formula  symmetry  case  method  remark  result  measured
YAgSn (10-10)  P6_3mc  16.2 Å slab  DFT (r2SCAN)  -  work function φ 4.5 eV  -
lithium chloride (LiCl)  F-43m  (1 1 0) surface plane, 11.5 Å slab  DFT-PBEsol  -  electron affinity (EA) 1.7 eV  -
Rb2PdO2 (0 1 0)  Immm  6.1 Å slab  DFT (r2SCAN)  -  specific surface energy 0.6 J m⁻²  -
Bi3GaS3TeSe2  Pm  -  r²SCAN50  -  calculated energy band gap 3.1 eV  -
Fr4RbBr5  Immm  (100) surface, 7.7 Å film  SCAN+rVV10  doubtful: it includes the strain energy of another functional's geometry  specific surface energy 0.2 J m⁻²  -
PtBi2Se  R-3m  -  hybrid DFT (HSE06)  -  DOS near EF (about ±0.4 eV) 0.426 states/eV per atom  -
molybdic anhydride-II  -  Ag-for-Mo substitution (Ag_{Mo}), 1 of 8 replaced  hybrid DFT (HSE06)  doubtful  calculated widest gap in the density of states around EF 1.647 eV; calculated occupied-unoccupied gap 1.647 eV; net μ_spin per cell 1 Bohr magnetons; highest spin moment of any atom 1.779 Bohr magnetons  undoped MoO3 (Pnma): band gap = 2.9 eV
SrSO2  Aea2  -  DFT (LDA)  doubtful: it includes the strain energy of another functional's geometry  energy of mixing ΔE_mix (reference states: SrS3 and SrO3, both in space group Aea2) -636.3 meV atom⁻¹  -
VSb3Se8  R-3m  -  DFT (LDA)  -  net magnetic moment μ 0.1 μ_B/atom  -
ScAgF4 (1 1 0)  P2_1/c  9.7 Å slab  hybrid DFT (HSE06)  -  calculated energy band gap 4.4 eV  -
GaS  R-3m  Re substituting for Ga, 1 in 14  rVV10  -  calculated widest gap in the density of states around EF 0.550 eV; calculated occupied-unoccupied gap 0.550 eV  GaS (3-layer polytype, R-3m): band gap = 2.55 eV (film, room-temperature photoluminescence)
TiPt2Ga  Pmmn  Ge-for-Ga substitution (Ge_{Ga}), 1 of 8 replaced  DFT (r2SCAN)  -  cell parameter a 4.621 Å; b-axis length 5.495 Å; lattice parameter c 4.740 Å; ⟨dNN⟩ (dopant site, 12-fold coordination) 2.791 Å; per-atom volume change ΔV/V0 0.227 %  -
YFe4Sn6  -  (001)-oriented slab, ~9 Å thick, indexed on the ordered crystal's axes, outermost Sn replaced by Ge  HISS  -  calculated energy band gap 0.0 eV  -
HfPdZn4  P6/mmm  neutral N in an interstitial position (N_{i}), relative to the pure elements, supercell of 36 atoms  SOGGA11  doubtful: it includes the strain energy of another functional's geometry  formation energy E_f -0.2 eV  -
Hf3Pt2PdZnIn2  Cm  neutral interstitial Zn (Zn_{i}), supercell of 27 atoms  hybrid DFT (HSE06)  -  DOS near EF (about ±0.4 eV) 0.247 states/eV per atom  -
ordered Zr0.5Ti0.5As (11-20)  R3m  3.7 Å slab  PBEsol+DMFT  -  highest long-lived on-site d-electron moment in the paramagnetic (PM) phase 0.593 Bohr magnetons; maximum instantaneous local moment of a d shell 1.675 Bohr magnetons; quasiparticle mass enhancement 1.528  -
LaNi4B  P-31m  Al substituting for B, 1 in 6  BEEF-vdW  -  DOS near EF (about ±0.4 eV) 0.637 states/eV per atom  -
BaCaLa2Rh  P4/mmm  neutral O in an interstitial position (O_{i}), supercell of 30 atoms  DFT (r2SCAN)  -  DOS near EF (about ±0.4 eV) 0.934 states/eV per atom  -
AsSe2  C2/m  -  optB88-vdW  -  harmonic mean of the directional hole effective masses 0.263 mₑ  -
In5GaAlP7  R3m  neutral missing P atom (V_{P}) (site 7 of 7), supercell of 42 atoms  hybrid DFT (HSE06)  doubtful  calculated widest gap in the density of states around EF 0.512 eV; net μ_spin per cell 1 Bohr magnetons  -
InSbSe3  -  Ti-for-In substitution (Ti_{In}) in a sheet, 1 of 4 replaced  DFT-PBEsol  doubtful  ΔE_sub -1.3 eV  -
K2TlVSe4 (0 0 1)  I-42m  7.6 Å slab  DFT (r2SCAN)  -  E_vac − E_VBM 5.7 eV  -
Hf3Ti2C5  C2/m  Nb substituting for Ti, 1 in 6  DFT-PBEsol  -  ΔE_sub 0.0 eV  -
La2RuPt3P4  P-4m2  neutral La vacancy, 30-atom cell, from the pure elements  hybrid DFT (HSE06)  doubtful: it includes the strain energy of another functional's geometry  formation energy E_f 4.9 eV  -
ordered Hf0.5Ti0.5WO4  Imm2  -  DFT-PBEsol  without LO-TO splitting  highest optical phonon frequency at Γ 751 1/cm  -
ScMnGe (10-10)  P-62m  22.6 Å slab  hybrid DFT (HSE06)  -  calculated energy band gap 0.0 eV  -
Cu3In  I4/mmm  -  hybrid DFT (HSE06)  -  DOS near EF (about ±0.2 eV) 0.220 states/eV per atom; mean magnitude of the group velocity on the Fermi surface 15.20 10⁵ m/s  -
YAuCuIn (1 1 0)  F-43m  7.1 Å slab  DFT (r2SCAN)  -  work function φ 3.8 eV  -
ordered TiNiGe0.5Si0.5 (0 1 0)  Pmc2_1  7.0 Å slab  DFT-PBEsol  -  DOS near EF (about ±0.2 eV) 1.051 states/eV per atom  -
RuPd7  Fm-3m  Mo substituting for Ru, 1 in 4  DFT (LDA)  doubtful: it includes the strain energy of another functional's geometry  ΔE_sub -1.0 eV  -
elemental rubidium (Rb)  I4/mmm  (0 0 1) surface plane, 21.3 Å slab  DFT-PBEsol  -  work function φ 2.1 eV  Rb (bcc, Im-3m): work function = 2.16 eV (polycrystal, photoelectric)
YB2C2  I4/mcm  Sr-for-Y substitution (Sr_{Y}), 1 of 8 replaced  DFT-PBEsol  -  DOS near EF (about ±0.4 eV) 0.165 states/eV per atom  -